1. RuSe2 (Pa-3): optB88-vdW calculated smallest direct gap 0.537 eV
2. SnHgAg₂SSe₃ (Cm): r²SCAN (remark: doubtful: the gap is so narrow that the bands may be crossed or inverted) calculated smallest direct gap 0.071 eV
3. Sn₂TiZr₂Se₁₀ (P3m1): MVS calculated smallest direct gap 0.548 eV
4. TlLiO (Pmmn): PBEsol+D3(BJ) calculated smallest direct gap 0.940 eV
5. Ag2SnSSe2 (Cmc21): r2SCAN0 (remark: doubtful) calculated smallest direct gap 1.699 eV
6. Ti₂ZrHfO₈ (Cm), -2.4% biaxial strain parallel to (001), zero out-of-plane strain: GGA-PBEsol calculated smallest direct gap 3.149 eV
7. C₇H₉NO₆S (P-1), P = 1.5 GPa: LC-ωPBE calculated smallest direct gap 9.277 eV
8. β-lithium orthophosphate (Pmn2₁), -3% axial strain along [100] at fixed cross-section: TPSSh calculated smallest direct gap 7.540 eV [measured: unstrained Li3PO4 (Pnma): optical gap = 8.16 eV (single crystal, 293 K, optical absorption edge at K = 100 cm-1)]
9. Al₄CdSb₄Se (R3m): GGA-PBEsol calculated smallest direct gap 0.738 eV
10. Zn₂Cd₅S₆Se (R3m), ε_[0001] = -3%, uniaxial: HSE calculated smallest direct gap 2.213 eV
11. InBiTa2O8 (I-4), on the lattice of InBiV2O8: mBJ calculated smallest direct gap 4.280 eV
12. WPb3S4Se4 (R3m): HSE calculated smallest direct gap 0.805 eV
13. B-ditantalum pentoxide: evGW@r2SCAN calculated smallest direct gap 5.522 eV [measured: Ta2O5 (Amm2): band gap = 4.0 eV (powder, diffuse reflectance)]
14. Pd₄SrBa₃Te₄ (C2): revM11 calculated smallest direct gap 5.096 eV
15. SnBr2I2 (C2/c), at 2 GPa: DFT-LDA calculated smallest direct gap 1.676 eV
16. Pd₄Te₃SeCl₈ (Cm): HSE06+D3(BJ) calculated smallest direct gap 1.696 eV
17. CsK2Ag3C6 (C2/m), on the lattice of RbK2Ag3C6: EV93 calculated smallest direct gap 2.942 eV
18. potassium tetrachloroplumbate(II) (K₂PbCl₄) (C2/m): HSE calculated smallest direct gap 4.500 eV
19. massicot (plumbous oxide): TASK calculated smallest direct gap 3.847 eV [measured: PbO (P4/nmm): smallest direct gap = 2.84 eV (300 K, optical absorption)]
20. BaMgPF (P4/nmm): DFT-LDA calculated smallest direct gap 1.637 eV
21. β-acetonitrile (ethanenitrile) (Cmc2₁), P = 3 GPa: evGW0@r2SCAN calculated smallest direct gap 10.61 eV
22. Sn₂As₂Se₅ (P-3m1), shear strain of +1.5% between the [1-100] and [0001] directions: HSE06+D3 calculated smallest direct gap 0.570 eV, energy relative to the unstrained cell 0.250 meV/atom, shear stress 0.225 GPa
23. ZnPd₃O₆ (Cmmm), -1.5% axial strain along [010] at fixed cross-section: GGA-PBEsol calculated smallest direct gap 0.291 eV
24. Cu₃La₃Sb₄ (I-43d): BLYP+D3(BJ) calculated smallest direct gap 0.384 eV